DFT results

Task: estimate the r²SCAN result for MgCuAg₂ [I4/mmm, #139].
Answer: mass per unit volume 7.89 g/cm3, decomposition energy (negative if stable) 67 meV/atom, cohesive energy 2.89 eV/atom and electronic density of states at the Fermi level N(EF) 0.28 per eV per atom

Q: What does RPBE give for dizirconium silicide (Zr₂Si) [I4/mcm, #140] (remark: −2.63 eV and −2.46 eV on other faces)?
A: The RPBE-calculated chlorine adsorption energy ΔE_Cl* is -2.22 eV.

Task: estimate the r²SCAN result for CaAl2Si2-type BaMg₂As₂.
Answer: hydrogenic donor binding energy 40.3 meV, aB* of a hydrogen-like donor 11.8 Å and static permittivity εs in the screened Coulomb potential of a point charge 14.5

Task: estimate the GGA-PBEsol result for TbNiGe2 [Cmcm].
Answer: mass per unit volume 8.72 g/cm3, decomposition energy (negative if stable) -17 meV/atom and electronic density of states at the Fermi level N(EF) 0.41 per eV per atom

Q: What does r²SCAN give for ScPtGa [Pnma, #62]?
A: The mass per unit volume is 9.93 g/cm3, the decomposition energy (negative if stable) is -67 meV/atom, the cohesive energy is 5.33 eV/atom and the electronic density of states at the Fermi level N(EF) is 0.43 per eV per atom.

Q: What does r²SCAN give for Sc₄ZrO [C2/c, #15]?
A: The V/N is 20 Å^3/atom.

Q: What does GGA-PBEsol give for Zr₅NiSb₃ [P6₃/mcm, #193]?
A: The V/N is 20 Å^3/atom.

Q: What does r²SCAN give for Hf₄BC₃ [Pm-3m, #221]?
A: The net magnetic moment μ is 0.0 Bohr magnetons per atom.

Q: What does r²SCAN give for Ag2HgGeS4 [I-42m]?
A: The modulus of rigidity (G) is 16 GPa and the Young's modulus E is 44 GPa.

Task: estimate the r²SCAN result for ErNi₄In [F-43m, #216].
Answer: ΔEf -0.4 eV/atom

Q: What does HSE give for Sc₂SiS [I4₁/amd, #141]?
A: The theoretical energy gap is 0.0 eV.

Task: estimate the r²SCAN result for SrCu2Ga3 [Cmcm].
Answer: mass per unit volume 6.57 g/cm3, decomposition energy (negative if stable) 0 meV/atom, cohesive energy 3.39 eV/atom and electronic density of states at the Fermi level N(EF) 0.18 per eV per atom

Q: What does HSE give for Cd₂₄Be₇CrSe₃₂ [P-43m, #215]?
A: The theoretical energy gap is 1.7 eV.

Q: What does r²SCAN give for the (301) surface of Nb₃B₂ [P4/mbm, #127]?
A: The specific surface energy is 3.2 J/m2.

Task: estimate the PBEsol ΔSCF, scaled to measurement result for La₃Al₅O₁₂ garnet.
Answer: predicted lowest Ce³⁺ 4f → 5d excitation energy 2.30 eV

Q: What does r²SCAN give for BaLaMgRuO₆ [I-4, #82]?
A: The maximum on-site magnetic moment is 1.54 μ_B, the magnetization is 0.00 T and the magnetic energy difference ΔE = E_other − EFM (lowest-energy other order) is -32 meV per magnetic atom.

Q: What does r²SCAN give for the (001) surface of Os₅ZnSi₄ [P4/mmm, #123] (remark: on the Os side of (001), next to Os)?
A: The activation barrier Ea for N₂(ads) dissociation calculated with the r2SCAN functional is 1.08 eV, the r²SCAN co-adsorption energy of adjacent N₂ fragments is -0.97 eV and the TS energy for N₂ bond scission calculated with the r2SCAN meta-GGA is -0.155 eV.

Q: What does r²SCAN give for the (110) surface of Zn₄Se₃S [P-43m, #215]?
A: The specific surface energy is 0.5 J/m2.

Q: What does r2SCAN+rVV10 give for beta-SrGe(PO₄)₂?
A: The modulus of rigidity (G) is 63 GPa and the Young's modulus E is 153 GPa.

Q: What does PET-MAD give for Hf₅Al₂C₃ [R-3m, #166] (temperature: 1600)?
A: The spread in axial thermal expansivity (largest minus smallest) from 300 to 1600 K, by molecular dynamics with a foundation-model potential is 3.0 ×10⁻⁶ K⁻¹.

Task: estimate the r²SCAN result for SnGe [F-43m, #216].
Answer: ΔEf 0.0 eV/atom

Task: estimate the r2SCAN+rVV10 result for a neutral Hg vacancy in Hg3BeTe4 [P-43m] (Hg-rich).
Answer: defect formation energy 1.3 eV

Q: What does r²SCAN give for the (001) surface of YCoGa₅ [P4/mmm, #123]?
A: The r²SCAN adsorption energy E_ads of molecularly adsorbed H₂O is -0.84 eV.

Q: What does r2SCAN+rVV10 give for GaCl2 [Pnna] (no spin)?
A: The ΔEf is -1.2 eV/atom.
In experiments on Ga2Cl4 (Pnna), the formation enthalpy is -168.2 kcal/mol.

Task: estimate the r²SCAN result for Hf₄Zr₃N₈ [C2/m, #12].
Answer: V/N 12 Å^3/atom

Task: estimate the r²SCAN result for the (01-12) surface of Ta₆C₃N [R3, #146].
Answer: adsorption energy E_ads of F at the r2SCAN level -2.424 eV

Q: What does r²SCAN give for YAgTe₂ [P-42₁m, #113]?
A: The mass per unit volume is 6.27 g/cm3, the decomposition energy (negative if stable) is 5 meV/atom and the cohesive energy is 3.98 eV/atom.
Experiment gives it a density of 6.45 g/cm³ (tetragonal, AgGdTe2 type, X-ray).

Task: estimate the r²SCAN result for the (210) surface of MgRu₂O₆ [P4₂/mnm, #136].
Answer: specific surface energy 1.3 J/m2

Q: What does r²SCAN give for Co13Pt2 [P-1]?
A: The modulus of rigidity (G) is 84 GPa and the Young's modulus E is 223 GPa.

Task: estimate the HSE result for Ca₅In₂As₆ [Pbam, #55].
Answer: theoretical energy gap 0.9 eV

Task: estimate the r²SCAN result for the (112) surface of MnNi4Zn3 [P4/mmm] (slab: large).
Answer: adsorption energy E_ads of H at the r2SCAN level -0.83 eV, adsorption energy E_ads of S at the r2SCAN level -2.08 eV and r²SCAN adsorption energy difference ΔE_H* − ΔE_S* 1.25 eV

Q: What does r²SCAN give for Hf₁₁N₁₂ [P-1, #2]?
A: The surface energy of the most stable facet and termination in the N-rich limit is 1.47 J/m2 and the electron work function for the energetically most favorable surface orientation and termination in the nitrogen-rich limit is 2.22 eV.